Task: estimate the vdW-DF3-opt1 result for Pd2AuZn3 (P4/mmm, no. 123).
Answer: V/N 14 Å³ per atom

Q: What does PBEsol give for ScAlN2 (P4/mmm, no. 123)?
A: The V/N is 10 Å³ per atom.

Task: estimate the PET-OMat-S (machine-learned potential) result for ZnCd2Se3 (I212121, no. 24).
Answer: V/N 25 Å³ per atom

Q: What does PBEsol give for InGaAlP3 (Cm)?
A: The V/N is 22 Å³ per atom.

Q: What does LDA give for AlBN2 (P3m1, no. 156) (under biaxial strain of -1% in the (0001) plane)?
A: The V/N is 8 Å³ per atom.

Task: estimate the HISS result for CoMo3 (Immm) (+0.5% uniaxial strain along [001]).
Answer: V/N 15 Å³ per atom

Task: estimate the LDA result for WCoPt (Imm2) (-1% uniaxial strain along [010]).
Answer: V/N 13 Å³ per atom

Q: What does rVV10 give for Sn3Se4Te2 (P3m1, no. 156)?
A: The V/N is 29 Å³ per atom.

Q: What does PBEsol give for IrPdZnGa (F-43m, no. 216)?
A: The V/N is 14 Å³ per atom.

Q: What does HSE06 give for ZrTi4NbN6 (P3m1)?
A: The V/N is 10 Å³ per atom.

Task: estimate the PET-OMat-S+D3(BJ) (machine-learned potential) result for K2TlVSe4 (I-42m, no. 121).
Answer: V/N 29 Å³ per atom

Q: What does PET-MAD-S 1.6 (machine-learned potential) give for Sc2Au2CuZnAl2 (P-4m2)?
A: The V/N is 17 Å³ per atom.

Task: estimate the SevenNet-l3i5 (machine-learned potential) result for MgNbCu4 (F-43m, no. 216).
Answer: V/N 14 Å³ per atom

Task: estimate the PET-OMAD-S (machine-learned potential) result for BaIr (P63/mmc, no. 194).
Answer: V/N 29 Å³ per atom

Q: What does PBEsol give for Ag4SiGeO6 (Cm, no. 8)?
A: The V/N is 13 Å³ per atom.

Q: What does r2SCAN give for Ba2YZrO6 (C2/m, no. 12) (under biaxial strain of -1.2% in the (001) plane)?
A: The V/N is 16 Å³ per atom.

Q: What does LDA give for δ-Al3Ni2 (under uniaxial strain of -2% in the [11-20] direction)?
A: The V/N is 13 Å³ per atom.

Task: estimate the r²SCAN+SOC result for TaVMoRu (P4mm) (+1.5% biaxial strain in the (100) plane).
Answer: V/N 15 Å³ per atom

Q: What does PET-MAD-S 1.6 (machine-learned potential) give for TaNbBi2 (Pmm2) (+2% biaxial strain in the (010) plane)?
A: The V/N is 23 Å³ per atom.

Task: estimate the SOGGA result for HfZnNiAl (P63mc, no. 186).
Answer: V/N 15 Å³ per atom

Q: What does LDA give for Ag4TeSe (P4mm, no. 99)?
A: The V/N is 23 Å³ per atom.

Task: estimate the PET-OMat-S (machine-learned potential) result for La3CuN3 (P4/mmm).
Answer: V/N 18 Å³ per atom

Q: What does r2SCAN give for SrW2O6 (C2/m, no. 12) (under biaxial strain of -1% in the (001) plane)?
A: The V/N is 14 Å³ per atom.

Task: estimate the r²SCAN+D3(BJ) result for BiSBr (P21/m, no. 11) (under biaxial strain of -1.6% in the (100) plane).
Answer: V/N 30 Å³ per atom
In the lab, unstrained BiSBr (Pnma) shows a volume of 26.00 Å³/atom (diffraction).